Calculated properties

formula, symmetry, system, functional, atomic volume [A^3/atom], experiment
Mg₂VO₃, Immm, -, DFT-PBEsol, 9.3, -
Ca₂MgAsSb, Cmc2₁, 2 GPa, PET-OMAD-S (machine-learned potential), 25.9, -
Ca₂CuO₃ (dicalcium cuprate), Immm, under uniaxial strain of +1.5% in the [001] direction, DFT-HSE06, 12.5, unstrained Ca2CuO3 (Immm): volume 12.56 Å³/atom (diffraction)
RuRh4Al5, P4/mmm, -, r2SCAN+rVV10, 13.1, -
Zr₅Nb₃Pd₂, Amm2, -, PET-MAD-S 1.6 (machine-learned potential), 19.8, -
HfZrRu2Sb2, P-4m2, -, DFT-HSE06, 20.6, -
Na₃H₃I₂ClBr₃, Cm, -, DFT-PBEsol, 29.4, -
InAl₂NAs₂, Cm, -, MS-B86bl, 19.7, -
Pd₄Se, P4̄2₁c, -2% biaxial strain parallel to (001), PET-OMat-S (machine-learned potential), 16.0, -
Ta₃In₃Al₂, P6̄2m, -, vdW-DF3-opt2, 18.7, -
Zr3S2Se4, R3, at 1.5 GPa, SevenNet-l3i5+D3(BJ) (machine-learned potential), 23.0, -
Mg₂TaN₃, Cmc2₁, -, PET-MAD-S 1.6+D3(BJ) (machine-learned potential), 13.1, -